Relaxed structures from a DFT study of Pt on Pb's site in PbS (Fm-3m)

They can include metastable forms and reference structures, such as a clean host or a free molecule. Learned potentials proposed many of the starting structures, and made any amorphous part.

A periodic cell (Pb63PtS64, charge -2), relaxed in r2SCAN+rVV10:
128
Lattice="-11.8838 0 11.8838 0 11.8838 11.8838 -11.8838 11.8838 0" pbc="T T T"
Pb -2.915 2.918 0.001
Pb -2.903 0.002 2.905
Pb 0.001 2.918 2.917
Pb -11.882 8.967 2.918
S -2.973 2.973 2.975
S -5.941 5.945 2.967
S -8.919 8.907 2.953
Pb -8.998 11.884 3.015
S -11.89 11.884 3.05
Pb -5.896 0 5.897
S -5.926 2.971 5.928
Pb -11.875 5.932 5.947
S -8.903 5.944 5.927
S -2.966 5.945 5.943
Pb -5.93 5.952 5.931
Pb -14.832 8.909 5.938
S -11.874 8.905 5.948
Pb -8.916 8.918 5.936
S -5.933 8.912 5.935
S -14.876 11.884 5.934
Pb -11.882 11.884 5.91
Pb -5.941 11.884 5.943
Pb -8.916 14.85 5.938
Pb -14.833 14.859 5.937
S -11.875 14.864 5.949
S -8.919 11.883 5.996
Pb -8.711 0.002 8.712
S -8.852 2.992 8.854
Pb -14.818 5.922 8.926
S -11.872 5.927 8.914
Pb -8.906 5.927 8.908
S -5.926 5.945 8.905
Pb -17.787 8.895 8.912
S -14.827 8.906 8.911
Pb -11.868 8.905 8.919
S -8.893 8.902 8.895
Pb -5.934 8.918 8.918
S -2.952 8.907 8.921
Pb -14.797 11.884 8.911
Pb -8.923 11.884 8.925
S -5.994 11.883 8.921
Pb -17.789 14.873 8.913
S -14.827 14.864 8.911
Pb -11.867 14.864 8.919
S -8.893 14.862 8.895
Pb -5.936 14.85 8.918
Pb -14.817 17.849 8.926
S -11.871 17.842 8.914
Pb -11.829 2.868 8.998
S -17.696 11.883 8.951
S -11.866 11.885 8.954
Pb -3.013 11.883 8.999
Pb -8.996 2.868 11.831
S -11.908 3.058 11.91
S -14.867 5.94 11.887
Pb -11.88 5.9 11.882
S -8.913 5.927 11.873
Pb -5.946 5.932 11.877
Pb -17.83 5.953 11.877
S -17.829 8.911 11.871
Pb -14.838 8.905 11.884
S -11.889 8.939 11.89
Pb -8.918 8.905 11.87
S -5.947 8.905 11.876
Pb -2.917 8.967 11.883
Pb -17.766 11.883 11.872
S -14.867 11.884 11.893
Pb -11.867 11.884 11.869
S -8.952 11.884 11.868
Pb -5.909 11.884 11.884
S -3.049 11.884 11.892
S -11.89 14.828 11.891
S -17.83 14.858 11.873
Pb -14.838 14.864 11.886
Pb -8.918 14.864 11.869
S -5.947 14.864 11.876
S -14.867 17.828 11.887
S -8.913 17.842 11.872
Pb -11.879 17.866 11.881
S -11.91 20.708 11.911
S -20.742 11.886 12.084
Pb -14.844 5.944 14.846
Pb -8.924 5.922 14.819
Pb -17.842 8.931 14.831
Pb -11.883 8.905 14.839
S -8.91 8.905 14.828
Pb -5.937 8.909 14.834
Pb -8.91 11.884 14.799
Pb -17.84 14.837 14.832
S -20.802 14.862 14.838
Pb -11.884 14.864 14.84
S -8.909 14.864 14.829
Pb -5.936 14.86 14.834
Pb -14.844 17.824 14.846
Pb -8.924 17.849 14.819
S -11.886 5.94 14.869
S -14.86 8.911 14.861
S -17.83 11.884 14.873
Pb -14.864 11.885 14.866
S -11.891 11.884 14.869
S -5.932 11.884 14.877
S -14.86 14.858 14.861
S -17.825 17.824 14.851
S -11.886 17.828 14.869
S -14.858 20.797 14.859
S -8.95 11.883 17.697
Pb -14.829 8.931 17.844
S -11.87 8.911 17.83
Pb -8.911 8.895 17.788
S -14.871 11.885 17.832
Pb -11.87 11.883 17.768
Pb -14.83 14.838 17.843
S -17.817 14.857 17.819
S -11.871 14.858 17.832
Pb -8.911 14.873 17.791
Pb -23.759 17.837 17.832
S -20.787 17.822 17.811
Pb -17.813 17.816 17.815
S -14.85 17.824 17.827
S -17.81 20.797 17.811
S -12.082 11.886 20.745
S -20.734 20.77 20.735
S -14.836 14.862 20.804
Pb -20.79 17.84 20.791
S -17.81 17.822 20.789
Pb -23.709 20.907 20.886
Pt -22.501 23.754 22.503
Pb -20.885 20.907 23.71

A periodic cell (Pb26PtS27), relaxed in r2SCAN+rVV10 with forces of up to 0.15 eV/Å left:
54
Lattice="8.9129 0 -8.9129 0 8.9129 -8.9129 8.9129 8.9129 0" pbc="T T T"
Pb 12.021 12.015 -17.759
Pt 10.093 9.96 -17.444
S 8.988 9.074 -15.591
S 14.805 14.847 -14.903
Pb 11.911 8.96 -14.801
Pb 8.948 11.927 -14.813
Pb 14.886 11.914 -14.761
S 11.907 11.969 -14.814
Pb 11.934 14.898 -14.761
S 8.865 5.908 -11.94
Pb 11.912 5.966 -11.863
S 5.885 8.911 -11.889
Pb 8.915 8.882 -11.905
S 11.851 8.896 -11.874
Pb 5.966 11.872 -11.868
S 8.869 11.875 -11.871
S 14.809 11.865 -11.89
S 11.818 14.819 -11.871
Pb 8.938 2.97 -11.822
Pb 5.98 5.962 -11.828
Pb 2.968 8.918 -11.834
Pb 11.894 11.873 -11.831
Pb 8.946 14.896 -11.778
S 8.829 8.756 -9.208
S 11.77 5.825 -8.894
S 5.838 5.901 -8.944
Pb 8.9 5.894 -8.88
S 2.992 8.603 -8.898
Pb 5.96 8.873 -8.9
Pb 11.893 8.866 -8.866
S 14.692 8.881 -8.908
S 11.768 11.726 -8.893
S 5.843 11.84 -8.907
Pb 14.813 11.801 -8.86
S 8.835 14.66 -8.935
Pb 6.045 14.895 -8.866
S 8.694 2.872 -8.843
Pb 8.909 11.878 -8.843
Pb 11.857 14.729 -8.828
Pb 6.016 0.03 -6.031
Pb 0.043 6.023 -5.994
S 8.865 6.01 -5.972
S 5.901 2.977 -5.94
S 2.909 5.94 -5.907
Pb 5.976 5.981 -5.891
S 5.931 8.922 -5.92
Pb 8.904 8.942 -5.889
S 11.944 8.939 -5.919
S 8.884 12.037 -5.9
Pb 2.985 2.977 -5.85
S 8.902 8.933 -3.139
S 5.894 5.934 -3
S 2.923 2.958 -2.944
Pb 6.023 8.92 -2.909

A periodic cell (Pb63PtS64, charge -2), relaxed in r2SCAN+rVV10:
128
Lattice="-11.8838 0 11.8838 0 11.8838 11.8838 -11.8838 11.8838 0" pbc="T T T"
Pt -1.24 1.276 0.048
Pb -0.091 2.84 2.812
Pb -8.981 11.876 2.896
S -3.041 3.019 3.004
S -5.962 5.943 2.96
S -8.925 8.896 2.951
Pb -5.966 8.922 2.954
S -11.871 11.846 3.05
S -5.97 2.969 5.942
Pb -2.985 2.963 5.913
S -8.925 5.932 5.929
Pb -5.963 5.942 5.933
S -2.99 5.949 5.939
Pb -0.021 5.92 5.91
S -11.899 8.889 5.929
Pb -8.944 8.915 5.915
S -5.96 8.906 5.931
S -14.871 11.887 5.925
Pb -11.911 11.882 5.885
S -8.911 11.87 5.927
Pb -5.957 11.88 5.934
S -11.912 14.844 5.915
Pb -8.97 14.827 5.891
S -8.929 2.954 8.891
Pb -5.957 2.955 8.904
S -11.897 5.932 8.892
Pb -8.945 5.914 8.908
S -5.952 5.935 8.9
Pb -2.975 5.936 8.906
S -14.873 8.929 8.894
Pb -11.894 8.918 8.884
S -8.919 8.894 8.887
Pb -5.943 8.922 8.91
S -2.979 8.919 8.896
S -17.823 11.881 8.893
Pb -14.857 11.892 8.899
S -11.879 11.872 8.925
Pb -8.937 11.872 8.884
S -5.938 11.882 8.902
Pb -11.908 14.839 8.879
Pb -5.99 14.843 8.88
S -14.874 14.862 8.914
S -8.944 14.85 8.889
S -11.896 17.813 8.888
Pb -8.945 17.824 8.894
S -11.665 3.033 11.85
S -8.892 5.926 11.867
Pb -5.948 5.934 11.873
Pb -11.898 5.997 11.874
S -14.816 6.059 11.876
S -17.842 8.88 11.87
S -11.883 8.905 11.871
Pb -8.912 8.895 11.862
S -5.945 8.886 11.871
Pb -14.869 8.96 11.873
S -3.005 11.696 11.872
S -20.726 11.873 11.873
Pb -17.874 11.876 11.863
S -14.82 11.894 11.884
Pb -11.908 11.891 11.867
S -8.896 11.867 11.866
Pb -6 11.888 11.881
Pb -20.746 14.761 11.868
S -17.768 14.835 11.882
Pb -14.852 14.838 11.869
S -11.905 14.804 11.87
Pb -8.977 14.847 11.866
S -6.082 14.804 11.879
S -14.851 17.772 11.878
S -8.888 17.826 11.866
Pb -11.895 17.852 11.865
Pb -5.996 17.862 11.871
S -11.887 20.715 11.87
Pb -14.779 20.76 11.873
Pb -8.996 20.857 11.86
Pb -2.903 11.925 14.734
S -11.903 5.937 14.845
Pb -8.954 5.902 14.821
Pb -11.9 8.913 14.844
S -8.92 8.892 14.842
Pb -5.941 8.919 14.828
Pb -14.865 11.89 14.847
S -11.896 11.875 14.814
Pb -8.942 11.872 14.842
S -5.949 11.884 14.846
S -20.819 14.833 14.842
Pb -17.853 14.836 14.837
Pb -11.914 14.838 14.839
S -17.84 17.82 14.848
Pb -14.861 17.825 14.838
S -11.898 17.818 14.85
Pb -8.944 17.822 14.834
S -14.864 20.802 14.849
Pb -11.903 20.836 14.779
Pb -14.861 5.964 14.857
S -14.875 8.925 14.851
S -17.835 11.878 14.85
S -8.942 14.847 14.85
Pb -5.992 14.843 14.856
S -14.881 14.863 14.872
Pb -14.861 8.936 17.828
S -11.9 8.889 17.816
Pb -8.943 8.91 17.808
S -14.867 11.887 17.839
Pb -11.896 11.878 17.848
S -8.91 11.87 17.815
Pb -5.952 11.881 17.806
Pb -14.871 14.85 17.825
S -11.907 14.846 17.829
Pb -8.961 14.832 17.825
S -17.855 14.851 17.819
S -20.811 17.813 17.807
Pb -17.848 17.825 17.807
S -14.874 17.834 17.818
Pb -11.902 17.814 17.817
S -17.843 20.79 17.812
Pb -14.858 20.824 17.791
S -11.875 11.855 20.699
Pb -11.9 8.963 20.828
Pb -8.989 11.875 20.83
S -14.917 14.899 20.783
S -17.842 17.828 20.787
Pb -14.86 17.852 20.767
S -20.81 20.785 20.778
Pb -17.849 20.808 20.782
Pb -14.789 11.919 20.875
Pb -11.944 14.76 20.867
Pb -15.063 15.045 23.743

A periodic cell (Pb63PtS64, charge -2), relaxed in r2SCAN+rVV10:
128
Lattice="-11.8838 0 11.8838 0 11.8838 11.8838 -11.8838 11.8838 0" pbc="T T T"
Pb -2.881 2.855 0.055
Pt -1.243 0.045 1.254
Pb -0.07 2.845 2.862
S -3.037 3.001 3.032
S -5.958 5.946 2.976
Pb -2.975 5.928 2.97
S -8.933 8.905 2.96
S -11.675 11.872 3.021
S -8.92 5.942 5.936
Pb -5.955 5.947 5.948
Pb -0.011 5.928 5.929
S -11.898 8.909 5.93
Pb -8.938 8.93 5.918
S -5.951 8.909 5.945
S -8.908 11.881 5.921
Pb -8.942 14.832 5.915
S -11.901 14.852 5.933
S -5.961 2.969 5.956
S -2.983 5.946 5.952
Pb -14.856 8.894 5.971
Pb -11.905 11.887 5.994
Pb -14.858 14.871 5.975
S -14.831 11.884 6.068
S -8.909 2.967 8.903
Pb -14.841 5.918 8.943
S -11.881 5.938 8.893
Pb -8.925 5.938 8.918
S -5.943 5.942 8.913
Pb -17.832 8.91 8.93
S -14.859 8.902 8.934
Pb -11.881 8.903 8.92
S -8.907 8.904 8.9
Pb -5.926 8.93 8.93
S -2.966 8.907 8.928
S -17.829 11.881 8.899
S -11.863 11.882 8.902
Pb -8.899 11.88 8.896
S -5.924 11.881 8.905
Pb -5.925 14.833 8.933
Pb -17.831 14.853 8.931
S -14.859 14.861 8.938
Pb -11.884 14.86 8.92
S -8.907 14.857 8.9
Pb -14.842 17.842 8.94
S -11.882 17.826 8.894
Pb -8.925 17.824 8.918
Pb -14.854 11.882 8.967
S -3.01 11.878 11.682
S -11.853 3.056 11.847
Pb -8.965 2.915 11.88
S -14.86 5.925 11.889
Pb -11.887 5.899 11.883
S -8.899 5.939 11.875
Pb -5.939 5.948 11.888
S -17.819 8.904 11.888
Pb -14.85 8.905 11.896
S -11.875 8.941 11.87
Pb -8.927 8.903 11.876
S -5.933 8.91 11.891
S -20.719 11.882 11.869
Pb -17.863 11.883 11.874
S -14.822 11.881 11.903
Pb -11.904 11.882 11.901
S -8.9 11.883 11.86
Pb -5.993 11.885 11.9
S -11.875 14.826 11.874
S -17.82 14.86 11.89
Pb -14.849 14.855 11.896
Pb -8.927 14.86 11.878
S -5.935 14.853 11.895
S -14.861 17.838 11.888
S -8.9 17.827 11.875
Pb -5.939 17.815 11.888
Pb -11.888 17.868 11.88
S -11.855 20.714 11.851
Pb -8.968 20.847 11.878
Pb -14.773 20.895 11.928
Pb -8.952 5.916 14.835
Pb -17.834 8.919 14.846
Pb -11.903 8.904 14.842
Pb -20.75 11.885 14.754
Pb -14.834 11.882 14.83
S -11.906 11.881 14.82
S -6.072 11.884 14.828
Pb -17.839 14.847 14.847
S -20.819 14.854 14.842
Pb -11.902 14.857 14.843
Pb -8.947 17.842 14.834
Pb -11.936 20.893 14.764
S -11.895 5.923 14.853
S -14.876 8.909 14.871
S -8.939 8.9 14.853
Pb -5.977 8.895 14.85
S -17.77 11.884 14.86
Pb -8.97 11.882 14.85
S -14.878 14.868 14.874
S -8.941 14.86 14.854
Pb -5.981 14.871 14.852
S -17.841 17.823 14.86
Pb -14.86 17.838 14.853
S -11.894 17.837 14.854
S -14.91 20.782 14.904
Pb -15.043 23.759 15.04
Pb -14.853 8.918 17.827
S -11.894 8.903 17.815
Pb -8.936 8.909 17.825
Pb -17.823 11.884 17.818
S -14.862 11.884 17.77
S -8.903 11.88 17.826
Pb -14.854 14.847 17.83
S -17.837 14.856 17.831
S -11.895 14.857 17.818
Pb -8.937 14.852 17.825
S -20.804 17.82 17.82
Pb -17.839 17.817 17.831
S -14.866 17.824 17.835
Pb -11.894 17.831 17.816
S -17.842 20.797 17.836
Pb -11.879 11.879 17.857
Pb -5.989 11.883 17.867
S -11.872 11.882 20.717
Pb -11.884 8.963 20.844
Pb -14.757 11.884 20.752
Pb -11.886 14.798 20.839
S -14.848 14.856 20.815
S -17.826 17.82 20.798
S -20.794 20.794 20.787
Pb -8.981 11.88 20.859

A periodic cell (Pb26PtS27, charge -2), relaxed in r2SCAN+rVV10 with forces of up to 0.32 eV/Å left:
54
Lattice="8.9129 0 -8.9129 0 8.9129 -8.9129 8.9129 8.9129 0" pbc="T T T"
Pb 8.916 6.044 -14.893
Pb 11.816 8.929 -14.908
S 11.855 11.908 -14.882
Pb 14.868 11.906 -14.857
S 14.827 14.875 -14.851
S 8.873 8.97 -14.722
S 11.933 8.914 -11.96
S 11.949 14.789 -11.992
S 8.918 5.91 -11.928
Pb 5.988 5.965 -11.877
Pb 11.894 5.962 -11.878
S 5.976 8.942 -11.902
Pb 8.903 8.936 -11.894
S 8.918 11.883 -11.877
Pb 11.895 11.87 -11.886
S 14.859 11.918 -11.888
Pb 8.928 2.954 -11.79
Pb 14.9 8.936 -11.825
Pb 5.953 11.904 -11.845
Pb 8.977 14.939 -11.8
Pb 11.796 17.77 -11.81
Pt 9.898 16.849 -9.529
S 11.886 5.941 -8.967
Pb 5.995 2.974 -8.893
Pb 11.817 3.007 -8.924
S 8.873 3.141 -8.895
Pb 2.973 6.003 -8.909
S 6.003 5.977 -8.916
Pb 8.913 5.971 -8.893
Pb 14.852 6.052 -8.91
Pb 11.889 8.943 -8.916
Pb 5.952 8.963 -8.925
S 14.72 8.975 -8.905
S 2.963 9.056 -8.915
Pb 8.908 11.914 -8.886
S 11.837 11.863 -8.942
S 5.885 11.957 -8.91
S 8.762 14.883 -8.896
S 8.78 9.06 -8.78
Pb 5.972 0.043 -5.972
Pb 8.908 2.968 -5.966
S 2.944 5.95 -5.972
S 8.888 5.973 -5.951
Pb 11.896 5.961 -5.96
S 11.865 8.929 -5.984
S 5.906 3.016 -5.935
Pb 5.965 5.998 -5.935
S 5.889 8.952 -5.915
Pb 8.918 8.966 -5.888
Pb 11.865 11.894 -5.937
S 8.884 11.954 -5.914
S 2.971 2.978 -3.002
S 5.945 5.958 -2.985
S 8.889 8.934 -2.852

A periodic cell (Pb26PtS27, charge +1, atomic moments summing to 0.8 μB), relaxed in r2SCAN+rVV10:
54
Lattice="8.9129 0 -8.9129 0 8.9129 -8.9129 8.9129 8.9129 0" pbc="T T T"
Pb 11.84 11.831 -17.812
S 8.914 8.875 -14.893
Pb 8.926 11.826 -14.867
S 11.87 11.836 -14.874
S 14.856 14.83 -14.921
Pb 14.886 17.794 -14.867
Pb 11.899 14.821 -14.838
Pb 8.896 8.881 -12.011
S 8.873 5.915 -11.89
S 5.925 8.866 -11.928
S 11.829 8.868 -11.862
Pb 5.945 11.85 -11.886
S 8.875 11.817 -11.882
S 14.821 11.825 -11.918
Pb 11.891 11.856 -11.881
Pb 8.914 14.848 -11.858
S 11.829 14.825 -11.881
Pb 14.861 14.821 -11.881
Pb 11.856 17.793 -11.871
S 5.946 5.939 -8.957
S 15.39 8.87 -8.978
S 5.958 11.794 -8.953
S 8.903 2.361 -8.936
Pb 6.01 2.916 -8.915
S 11.816 5.941 -8.923
Pb 8.927 6.006 -8.894
S 2.416 8.871 -8.894
Pb 5.969 8.889 -8.895
S 8.911 8.895 -8.908
Pb 11.86 8.886 -8.922
Pb 8.921 11.802 -8.898
S 11.83 11.795 -8.919
Pb 11.847 14.845 -8.898
Pb 6.012 14.852 -8.915
S 8.893 15.385 -8.949
S 5.946 2.911 -6.003
S 2.953 5.915 -5.965
S 8.903 5.927 -6.004
S 5.959 8.871 -6.011
S 11.854 8.877 -5.951
S 8.908 11.817 -5.992
Pb 2.986 2.944 -5.923
Pb 0.015 5.94 -5.943
Pb 5.951 5.901 -5.931
Pb 2.964 8.88 -5.948
Pb 5.951 11.862 -5.928
Pb 8.928 8.886 -5.816
S 2.917 2.909 -2.965
Pb 2.976 5.902 -2.966
S 5.904 5.905 -3.01
Pb 5.934 8.88 -2.974
S 8.876 8.87 -2.924
Pb 8.914 11.825 -2.937
Pt 8.903 8.874 -0.037

A periodic cell (Pb26PtS27, charge +2), relaxed in HSE06:
54
Lattice="8.9129 0 -8.9129 0 8.9129 -8.9129 8.9129 8.9129 0" pbc="T T T"
S 8.953 8.912 -15.384
Pb 14.849 11.902 -14.855
Pb 11.896 14.848 -14.851
S 14.891 14.874 -14.912
S 11.901 11.87 -14.846
Pb 8.914 2.971 -11.862
Pb 5.947 5.938 -11.884
S 8.883 5.992 -11.863
S 5.945 8.907 -11.882
Pb 8.94 8.92 -11.901
Pb 11.891 11.903 -11.896
S 14.847 11.857 -11.898
Pb 8.921 14.867 -11.851
S 11.832 14.876 -11.854
S 11.807 8.912 -11.82
S 8.891 11.829 -11.834
S 15.381 8.908 -8.957
S 8.921 2.425 -8.91
Pb 5.971 2.969 -8.919
Pb 11.856 2.964 -8.914
S 5.975 5.987 -8.949
Pb 8.929 5.993 -8.903
S 11.827 5.993 -8.901
S 2.448 8.913 -8.884
Pb 5.934 8.919 -8.894
S 8.917 8.917 -8.916
Pb 11.901 8.914 -8.936
S 5.995 11.825 -8.941
Pb 8.912 11.849 -8.923
S 11.848 11.832 -8.891
Pb 5.981 14.867 -8.912
Pb 11.869 14.861 -8.911
S 8.905 15.398 -8.932
S 5.99 2.946 -5.987
Pb 8.919 2.963 -5.978
S 8.931 5.991 -6.01
S 6.019 8.911 -6.02
S 11.879 8.918 -5.958
S 8.942 11.827 -5.98
Pb 8.923 14.86 -5.962
Pb 5.936 0 -5.936
Pb 2.978 2.978 -5.944
Pb 5.947 5.927 -5.935
S 2.978 5.965 -5.945
Pb 2.975 8.915 -5.947
Pb 8.895 8.914 -5.929
Pb 2.985 0.001 -2.984
Pb 5.941 2.98 -2.978
Pb 2.985 5.928 -2.973
S 5.924 5.953 -2.998
Pb 5.944 8.915 -2.975
S 2.932 2.946 -2.932
S 8.874 8.91 -2.454
Pt 8.914 8.911 -0.006

A periodic cell (Pb26PtS27, charge +1, net moment 1 μB), relaxed in HSE06:
54
Lattice="8.9129 0 -8.9129 0 8.9129 -8.9129 8.9129 8.9129 0" pbc="T T T"
S 8.929 8.87 -15.428
Pb 8.926 11.822 -14.908
S 11.863 11.834 -14.873
S 14.855 14.826 -14.913
Pb 14.863 17.794 -14.883
Pb 11.899 14.822 -14.839
S 8.867 5.94 -11.879
S 5.896 8.866 -11.898
S 11.809 8.871 -11.866
S 8.871 11.791 -11.864
S 14.818 11.823 -11.916
Pb 5.947 11.851 -11.877
Pb 11.898 11.863 -11.876
S 11.816 14.831 -11.881
Pb 14.866 14.824 -11.873
Pb 8.915 2.908 -11.806
Pb 2.968 8.882 -11.85
Pb 8.935 8.891 -11.843
Pb 8.914 14.863 -11.803
S 5.934 5.916 -8.954
S 5.941 11.815 -8.95
S 8.886 2.345 -8.924
Pb 2.974 5.944 -8.899
S 11.817 5.929 -8.923
Pb 8.934 6.022 -8.896
S 2.924 8.874 -8.914
Pb 5.806 8.881 -8.927
S 8.923 8.895 -8.915
Pb 12.016 8.886 -8.898
S 14.918 8.87 -8.946
Pb 2.96 11.821 -8.901
Pb 8.931 11.781 -8.904
S 11.83 11.813 -8.918
Pb 14.889 11.821 -8.909
Pb 5.97 14.853 -8.908
S 8.873 15.399 -8.934
S 5.945 2.907 -6
S 2.945 5.916 -5.963
S 8.9 5.943 -6.017
Pb 2.964 8.88 -5.955
S 5.966 8.868 -5.997
Pb 8.904 8.888 -5.983
S 11.874 8.877 -5.974
S 8.904 11.793 -6.001
Pb 8.928 14.855 -5.986
Pb 2.988 2.944 -5.927
Pb 5.95 5.904 -5.934
Pb 5.947 11.858 -5.932
S 2.907 2.91 -2.965
Pb 2.982 5.903 -2.962
S 5.9 5.906 -3.008
Pb 5.943 8.881 -2.974
S 8.845 8.869 -2.42
Pt 8.868 8.874 -0.013

A periodic cell (Pb26PtS27), relaxed in HSE06:
54
Lattice="8.9129 0 -8.9129 0 8.9129 -8.9129 8.9129 8.9129 0" pbc="T T T"
S 8.94 8.914 -15.447
Pb 5.97 8.914 -14.878
S 11.887 11.877 -14.861
S 14.864 14.869 -14.88
Pb 5.961 5.937 -11.871
Pb 11.88 5.934 -11.873
S 8.902 5.957 -11.912
Pb 2.958 8.914 -11.865
S 5.938 8.91 -11.884
Pb 5.964 11.894 -11.869
S 8.905 11.867 -11.904
Pb 11.879 11.895 -11.872
S 14.85 11.871 -11.893
S 11.866 14.869 -11.883
Pb 8.92 2.975 -11.804
Pb 8.944 8.916 -11.81
S 11.804 8.912 -11.827
Pb 8.919 14.853 -11.803
Pb 6.031 2.974 -8.913
Pb 11.812 2.97 -8.913
S 8.915 3.227 -8.916
Pb 8.917 5.923 -8.915
S 5.918 5.958 -8.929
S 11.895 5.957 -8.918
S 2.392 8.915 -8.901
Pb 6.022 8.915 -8.892
S 8.918 8.917 -8.915
Pb 11.815 8.914 -8.935
S 15.441 8.91 -8.941
S 5.927 11.867 -8.926
Pb 8.921 11.908 -8.912
S 11.898 11.868 -8.915
S 8.908 14.595 -8.922
Pb 6.031 14.854 -8.914
Pb 11.804 14.855 -8.914
S 5.955 2.955 -5.963
Pb 8.921 2.97 -6.02
Pb 5.96 5.933 -5.952
Pb 11.877 5.933 -5.957
S 2.97 5.953 -5.953
Pb 2.906 8.913 -6.014
S 6.016 8.912 -6.021
Pb 8.896 8.914 -6.013
S 11.88 8.915 -5.964
Pb 5.961 11.895 -5.952
Pb 11.877 11.893 -5.957
Pb 8.92 14.854 -6.029
S 8.916 5.956 -5.934
S 8.919 11.868 -5.931
S 2.956 2.955 -2.967
S 5.934 5.948 -2.984
Pb 6.021 8.915 -2.899
S 8.887 8.91 -2.396
Pt 8.916 8.909 -0.008

A periodic cell (Pb26PtS27, charge -2), relaxed in HSE06:
54
Lattice="8.9129 0 -8.9129 0 8.9129 -8.9129 8.9129 8.9129 0" pbc="T T T"
Pb 14.87 14.871 -17.802
Pb 6.013 8.911 -14.924
S 11.843 11.887 -14.871
Pb 17.801 14.87 -14.87
Pb 11.773 8.905 -14.812
S 14.824 14.833 -14.823
S 8.844 8.905 -14.716
Pb 5.985 5.914 -11.851
S 8.927 5.89 -11.868
Pb 11.867 5.936 -11.866
Pb 8.91 8.909 -11.875
S 11.889 8.889 -11.895
S 8.928 11.917 -11.867
Pb 11.866 11.88 -11.86
S 11.93 14.794 -11.932
S 6.035 8.9 -11.805
Pb 14.81 8.909 -11.772
Pb 5.987 11.907 -11.848
S 14.864 11.889 -11.849
Pb 8.952 14.949 -11.779
Pt 10.124 17.799 -10.124
Pb 11.776 14.949 -8.953
Pb 5.963 2.946 -8.884
S 8.874 3.095 -8.873
S 5.915 5.915 -8.877
Pb 8.897 5.902 -8.905
S 11.868 5.889 -8.929
Pb 6.007 8.905 -8.918
Pb 11.875 8.907 -8.913
S 5.908 11.899 -8.88
Pb 8.904 11.911 -8.899
S 11.864 11.915 -8.933
S 8.873 14.715 -8.874
S 8.844 8.905 -8.845
S 14.713 8.906 -8.843
S 3.033 8.906 -8.74
Pb 8.887 2.946 -5.96
S 2.933 5.913 -5.952
Pb 11.849 5.908 -5.987
Pb 8.915 8.908 -6.008
S 11.803 8.899 -6.037
Pb 11.854 11.908 -5.984
S 5.909 2.974 -5.913
S 8.878 5.911 -5.913
Pb 5.933 5.975 -5.934
S 5.864 8.903 -5.867
Pb 5.936 11.841 -5.933
S 8.877 11.897 -5.91
Pb 3.135 0.002 -3.131
S 3.017 2.989 -3.024
S 8.739 8.905 -3.032
Pb 0.038 2.874 -2.868
S 5.952 5.914 -2.933
Pb 2.871 2.87 -0.031

A periodic cell (Pb26PtS27, charge +2), relaxed in DD-RSH-CAM with forces of up to 0.11 eV/Å left:
54
Lattice="8.9129 0 -8.9129 0 8.9129 -8.9129 8.9129 8.9129 0" pbc="T T T"
S 8.955 8.91 -15.391
Pb 14.851 11.908 -14.85
S 14.897 14.882 -14.915
S 11.9 11.869 -14.846
Pb 11.904 14.852 -14.846
Pb 8.912 2.961 -11.854
S 8.884 5.988 -11.865
S 5.943 8.907 -11.886
Pb 8.93 8.916 -11.905
Pb 11.896 11.911 -11.894
S 14.848 11.857 -11.897
Pb 14.857 14.852 -11.887
S 11.807 8.912 -11.82
S 8.892 11.829 -11.836
Pb 8.914 14.876 -11.845
S 11.831 14.884 -11.849
S 15.387 8.907 -8.957
S 8.92 2.408 -8.911
Pb 5.98 2.959 -8.921
Pb 11.848 2.955 -8.914
Pb 2.948 5.957 -8.905
S 5.973 5.984 -8.949
Pb 8.924 5.998 -8.908
S 11.83 5.992 -8.901
S 2.442 8.913 -8.883
Pb 5.931 8.916 -8.902
S 8.917 8.917 -8.916
Pb 11.904 8.917 -8.928
S 5.993 11.826 -8.941
Pb 8.914 11.847 -8.919
S 11.85 11.833 -8.892
Pb 5.988 14.875 -8.918
S 8.906 15.419 -8.93
S 5.992 2.939 -5.992
Pb 8.919 2.953 -5.986
Pb 0.015 5.955 -5.97
S 8.933 5.989 -6.007
Pb 2.972 8.91 -5.951
S 6.018 8.911 -6.02
S 11.881 8.92 -5.955
S 8.943 11.83 -5.978
Pb 5.947 0.001 -5.947
Pb 2.982 2.981 -5.939
Pb 5.94 5.92 -5.934
S 2.974 5.966 -5.945
Pb 8.902 8.917 -5.925
Pb 2.975 0.002 -2.973
Pb 5.934 2.979 -2.984
Pb 2.986 5.92 -2.98
S 5.923 5.953 -2.996
Pb 5.947 8.913 -2.972
S 2.928 2.939 -2.929
S 8.874 8.91 -2.446
Pt 0.002 0.004 -0.005

A periodic cell (Pb26PtS27, charge +1, net moment 1 μB), relaxed in DD-RSH-CAM:
54
Lattice="8.9129 0 -8.9129 0 8.9129 -8.9129 8.9129 8.9129 0" pbc="T T T"
S 8.932 8.87 -15.424
Pb 8.927 11.823 -14.908
S 11.863 11.833 -14.871
S 14.858 14.828 -14.915
Pb 14.866 17.793 -14.885
Pb 11.899 14.823 -14.84
S 8.867 5.943 -11.879
S 5.897 8.866 -11.898
Pb 8.934 8.89 -11.853
S 11.809 8.871 -11.864
Pb 5.946 11.85 -11.877
S 8.871 11.788 -11.864
S 14.818 11.823 -11.917
Pb 11.898 11.863 -11.874
S 11.814 14.833 -11.88
Pb 14.865 14.824 -11.873
Pb 8.913 2.909 -11.805
Pb 8.912 14.861 -11.804
Pb 11.877 17.795 -11.848
S 5.936 5.917 -8.954
S 5.943 11.813 -8.951
S 8.887 2.346 -8.923
Pb 2.972 5.944 -8.898
S 11.816 5.93 -8.922
Pb 8.933 6.018 -8.897
S 2.938 8.874 -8.913
Pb 5.816 8.88 -8.929
S 8.921 8.895 -8.915
Pb 12.008 8.886 -8.898
S 14.901 8.87 -8.946
Pb 2.96 11.82 -8.9
Pb 8.93 11.789 -8.904
S 11.829 11.812 -8.917
Pb 14.89 11.819 -8.91
Pb 5.971 14.854 -8.91
S 8.875 15.399 -8.933
S 5.948 2.905 -6.001
S 2.946 5.917 -5.962
S 8.901 5.946 -6.016
Pb 2.965 8.881 -5.953
S 5.966 8.868 -5.999
Pb 8.903 8.887 -5.971
S 11.872 8.878 -5.974
S 8.905 11.789 -6.001
Pb 8.929 14.854 -5.987
Pb 2.988 2.944 -5.928
Pb 5.95 5.903 -5.936
Pb 5.948 11.857 -5.933
S 2.906 2.908 -2.964
Pb 2.981 5.902 -2.96
S 5.9 5.907 -3.01
Pb 5.942 8.88 -2.974
S 8.845 8.869 -2.425
Pt 8.872 8.875 -0.013
